Calculated properties

MACE-MPA-0+D3(BJ) (machine-learned potential) gives KNbS3 (R3m) (remark: without LO-TO splitting) a highest Γ-point phonon frequency of 373 cm^-1.

Experimentally, Ni1 O1 (Fm-3m) has a highest zone-centre phonon of 399 cm⁻¹ (at room temperature, by infrared reflectivity, on a single crystal). rigid-ion Morse (force field) predicts that Ni1 O1 (Fm-3m) (remark: not the ground state; without LO-TO splitting) has a highest Γ-point phonon frequency of 356 cm^-1.

DFT (PBEsol) predicts that O3 Si1 Zn1 (R32) (remark: without LO-TO splitting) has a highest Γ-point phonon frequency of 795 cm^-1.

DFT-LDA gives La2GaScO6 (P4/mmm) (remark: without LO-TO splitting) a highest Γ-point phonon frequency of 768 cm^-1.